Calculated properties

YAgZnP2 (space group P3m1)
functional: BEEF-vdW
mean atomic volume: 19.8 Å3/atom

tetragonal calcium tungsten oxide CaWO₄ (space group I4₁/a, tetragonal)
functional: DFT (r2SCAN)
mean atomic volume: 13.0 Å3/atom
expt.: volume = 13.04 Å³/atom (298 K, diffraction)

cubic F6 Li1 Sb1 (space group Fm3̄m, cubic)
functional: DFT (r2SCAN)
mean atomic volume: 14.8 Å3/atom

cubic cesium silver lutetium bromide Cs₂AgLuBr₆ (space group Fm3̄m, cubic)
functional: r2SCAN+rVV10
mean atomic volume: 33.9 Å3/atom